Computed values

Compound, Symmetry, Case, Theory, Remark, Result, lab value
Li2Be2AsSb, P-6m2, -, PBEsol, -, bulk elastic modulus 45 GPa, -
MgLaYO4, I4mm, -, mBJ, -, conduction-band effective mass 1.06 m0, -
FePt, Pm-3m, -, PBEsol, not the ground state, volume 13.8 A^3/atom, FePt (P4/mmm): volume = 13.80 Å³/atom (diffraction)
AlFeO₃, "R32, rhombohedral", at a pressure of 6 GPa, r2SCAN, -, volume 9.1 A^3/atom, "AlFeO3 (Pna21) at ambient pressure: volume = 9.82 Å³/atom (30 K, diffraction)"